Computed values

At the GGA-PBE level, PbSrHf2O6 (space group P4/mmm, No. 123) shows a lattice constant a of 4.156 Å, a lattice constant c of 8.315 Å, a density of 8.646 g/cm³, a mean distance to the nearest neighbour of 2.246 Å and a mean distance from Pb to its 12 nearest neighbours of 2.962 Å.
At the r²SCAN level, MgCuAl2 (space group Cmcm, No. 63) shows a lattice constant a of 3.994 Å, a lattice constant b of 9.220 Å and a lattice constant c of 7.029 Å. In the lab, MgCuAl2 (Cmcm) shows a = 4.012, b = 9.265, c = 7.124 Å (diffraction, on the paper's own axes).
At the GGA-PBEsol level, W3Ge2Si4 (space group C2/m) shows a lattice constant a of 12.13 Å, a lattice constant b of 4.579 Å, a lattice constant c of 4.579 Å and a β of the conventional cell of 100.9 °.
According to GGA-PBEsol, ZrTiN2 (space group R-3m) has a lattice constant a of 3.105 Å and a lattice constant c of 15.16 Å.
At the GGA-PBEsol level, Mn2FeSSe2 (space group P3m1, No. 156) shows a lattice constant a of 3.570 Å and a lattice constant c of 8.559 Å.
According to r²SCAN, PdPt3S4 (space group Fmmm, No. 69) has a lattice constant a of 6.991 Å, a lattice constant b of 6.991 Å and a lattice constant c of 12.26 Å.
According to GGA-PBE, substitutional Sb on the Si site (SbSi) (site 2 of 4) in Si6CGe5 (space group Pmm2, No. 25) (substitution level 1/12) has a lattice constant a of 3.932 Å, a lattice constant b of 11.54 Å, a lattice constant c of 5.394 Å, a mean distance from the doped site to its 4 nearest neighbours of 2.596 Å and a change in volume per atom of 3.363 %.
According to DFT-LDA, GaAl2P3 (space group P3m1, No. 156) has a lattice constant a of 3.834 Å and a lattice constant c of 9.383 Å.